Q: What does LDA give for Cu2MgRh in P4/mmm, tetragonal?
A: The calculated band gap is 0.00 eV.

Q: What does HSE06 give for ZnP2 in P63/mmc?
A: The calculated band gap is 0.00 eV.
In experiments on ZnP2 (P41212), the band gap is 2.21 eV (optical spectra).

Q: What does HSE06 give for BRh in Immm, orthorhombic?
A: The calculated band gap is 0.00 eV.

Task: estimate the PBEsol+DMFT result for LiNbTe2 in P63/mmc, hexagonal.
Answer: calculated band gap 0.57 eV

Task: estimate the HSE06 result for Mg2Se4TeZn3 in R3m, rhombohedral (-2.4% uniaxial strain along [1-100]).
Answer: calculated band gap 1.40 eV

Task: estimate the r2SCANh result for AgInTe2O8 in C2/m (+3% biaxial strain in the (001) plane, other dimensions held).
Answer: calculated band gap 1.33 eV

Q: What does HSE06 give for Cu3S2SbTe2 in Cmm2, orthorhombic (on the lattice of Cu3VS2Te2)?
A: The calculated band gap is 0.00 eV.

Task: estimate the PBEsol result for CGe4 in R3m, rhombohedral (+3% biaxial strain in the (0001) plane, other dimensions held).
Answer: calculated band gap 0.00 eV

Q: What does r2SCAN+SOC give for HfInTiZn in P4mm, tetragonal (+2.4% biaxial strain in the (001) plane)?
A: The calculated band gap is 0.00 eV.

Q: What does DD-r2SCANH give for O5V2 in Pmmn, orthorhombic (on the lattice of Ta2O5)?
A: The calculated band gap is 2.32 eV.
In experiments on unstrained O5V2 (orthorhombic layered (Pmmn)), the optical gap is 2.3 eV (single crystal, 300 K, transmission EELS).

Task: estimate the optB86b-vdW result for Cd2HgBe2S5 in R3m.
Answer: calculated band gap 0.96 eV

Task: estimate the r2SCAN result for Mo2TiTe6 in R-3 (on the lattice of Hf2TiTe6).
Answer: calculated band gap 0.00 eV

Q: What does HSEsol give for Al2CuNi in I-4m2, tetragonal?
A: The calculated band gap is 0.00 eV.

Task: estimate the r2SCAN+SOC result for RuTa in Pnma, orthorhombic.
Answer: calculated band gap 0.00 eV

Q: What does PBEsol+DMFT give for Cd2CoNi in P4/mmm, tetragonal?
A: The calculated band gap is 0.00 eV.

Task: estimate the HSE06 result for BaPbSe3 in C2/m, monoclinic.
Answer: calculated band gap 1.06 eV